First-principles data

MnSc<sub>2</sub>Se<sub>4</sub> [Fd-3m, No. 227]
functional: r²SCAN
remark: with most of the surface rearranged
crystal elongation from the Wulff construction: 1
Wulff shape flatness: 1
surface area fraction of the dominant form on the equilibrium crystal shape: 44 %
weighted surface energy γ̄ (Wulff shape): 0.609 J/m^2
E<sub>f</sub> of a 5 nm nanoparticle: -1.561 eV/atom
sphericity of the Wulff shape: 0.94

Tl<sub>2</sub>S [P31m, No. 157]
functional: r2SCAN+rVV10
cell volume per atom: 29 Å^3/atom
experimental value: Tl2S (R3): volume = 28.91 Å³/atom (diffraction)

Sc<sub>2</sub>TeO<sub>6</sub> [P4<sub>2</sub>/mnm, No. 136]
functional: r²SCAN
cell volume per atom: 12 Å^3/atom

Zn<sub>2</sub>AlO<sub>2</sub>N(100) slab [Cmc2<sub>1</sub>, No. 36]
functional: r²SCAN
ionization energy: 5.8 eV

Y<sub>2</sub>BiO<sub>2</sub> [I4/mmm, No. 139]
functional: GGA-PBEsol
weighted surface energy γ̄ (Wulff shape): 0.875 J/m^2
surface area fraction of the dominant form on the equilibrium crystal shape: 49 %
Wulff shape flatness: 1.06
crystal elongation from the Wulff construction: 1
sphericity of the Wulff shape: 0.91
E<sub>f</sub> of a 5 nm nanoparticle: -2.635 eV/atom

SiTe(010) slab [Cmc2<sub>1</sub>, No. 36]
functional: HSE06, as a correction to r2SCAN+rVV10
IP (HSE06, most stable facet): 4.90 eV
depth of the HSE06 conduction band minimum below the vacuum level: 3.90 eV

Hf6Zr3N [P63/mcm]
functional: r²SCAN
shear modulus G: 63 GPa
modulus of elasticity in tension: 160 GPa

Th<sub>2</sub>Cu<sub>2</sub>Au [P4/mbm, No. 127]
functional: r²SCAN
enthalpy of formation: -0.3 eV/atom